{"formula": "Ba(BrO3)2", "sg": "C2/c", "xc": "HSE", "calculated band gap [eV]": 5.86}
{"formula": "V2OF5", "sg": "P1", "xc": "HSE", "calculated band gap [eV]": 2.94}
{"formula": "Li2Cu2ZrSe4", "sg": "I-42m", "xc": "HSE", "calculated band gap [eV]": 2.94}
{"formula": "CaTeO4", "sg": "Pbcn", "xc": "HSE", "calculated band gap [eV]": 4.35}
{"formula": "Rb2GeS3", "sg": "C2/m", "xc": "HSE", "calculated band gap [eV]": 3.41}
{"formula": "Cs2Te2", "sg": "Pbam", "xc": "HSE", "calculated band gap [eV]": 1.81}
{"formula": "fluorite-type GdH2", "xc": "r²SCAN", "calculated band gap [eV]": 0.00}
{"formula": "hexagonal Li3P", "sg": "P63/mmc", "xc": "HSE", "calculated band gap [eV]": 1.30}
{"formula": "(CH6N3)(N3O4)", "sg": "P-1", "xc": "HSE", "calculated band gap [eV]": 3.97}
{"formula": "Ca3Tc2O7", "sg": "Cmc21", "xc": "HSE", "calculated band gap [eV]": 2.73}
{"formula": "orthorhombic Sr2Ge", "xc": "HSE", "calculated band gap [eV]": 0.81}
{"formula": "CuGePSe", "sg": "Pca21", "xc": "r²SCAN", "calculated band gap [eV]": 0.47}
{"formula": "Nd2Ti3O8I2", "sg": "Pbcn", "xc": "HSE", "remark": "4f levels left out", "calculated band gap [eV]": 2.97}
{"formula": "C6H4BO2Br", "sg": "C2/c", "xc": "r²SCAN+rVV10", "calculated band gap [eV]": 3.81}
{"formula": "CaSiTeO6", "sg": "P312", "xc": "SCAN", "calculated band gap [eV]": 4.19}
{"formula": "ordered GaSb0.5P0.5", "sg": "P-4m2", "xc": "r²SCAN+rVV10", "calculated band gap [eV]": 0.50}
{"formula": "NdRuCl", "sg": "P-3m1", "xc": "HSE", "remark": "4f levels left out", "calculated band gap [eV]": 0.00}
{"formula": "BaW2O6", "sg": "C2/m", "xc": "GW (G₀W₀@r²SCAN)", "calculated band gap [eV]": 2.92}
{"formula": "Cs3PrSb2O6", "sg": "P-3m1", "xc": "HSE", "remark": "4f levels left out", "calculated band gap [eV]": 3.94}
{"formula": "MgBeTe2", "sg": "I-42d", "xc": "HSE", "calculated band gap [eV]": 2.90}
{"formula": "CaAl2Se2S2", "sg": "Cccm", "xc": "HSE", "calculated band gap [eV]": 4.31}
{"formula": "Zn2Si2AsP3", "sg": "C2", "xc": "G0W0 with spin-orbit coupling", "calculated band gap [eV]": 2.03}
{"formula": "ordered In0.75Al0.25P", "sg": "P-43m", "xc": "HSE", "calculated band gap [eV]": 2.01, "experimental value": "In0.75Al0.25P (alloy, P63mc): band gap = 2.05 eV (nanostructure, 300 K, cathodoluminescence)"}
{"formula": "Sc2Se2S", "sg": "Fddd", "xc": "HSE", "calculated band gap [eV]": 1.54}
{"formula": "BaHgO2", "sg": "R-3m", "xc": "G0W0 with spin-orbit coupling", "calculated band gap [eV]": 4.61}
{"formula": "antifluorite Na2Te", "xc": "HSE", "calculated band gap [eV]": 2.93}
{"formula": "Y2ScN3", "sg": "P-3m1", "xc": "G0W0 with spin-orbit coupling", "calculated band gap [eV]": 1.08}
{"formula": "Ca2FeIrO6 double perovskite", "xc": "r²SCANh", "calculated band gap [eV]": 1.05}
{"formula": "ordered Cd0.5Zn0.5Te0.25Se0.75", "sg": "C2", "xc": "DD-r²SCANH with spin-orbit coupling", "calculated band gap [eV]": 1.95}
{"formula": "BaIn4Se7", "sg": "Pmn21", "xc": "HSE", "calculated band gap [eV]": 2.21}
{"formula": "AgZn2GaSe4", "sg": "I-4", "xc": "HSE", "calculated band gap [eV]": 1.58}
{"formula": "BaAl4S7", "sg": "Pmn21", "xc": "HSE", "calculated band gap [eV]": 4.20}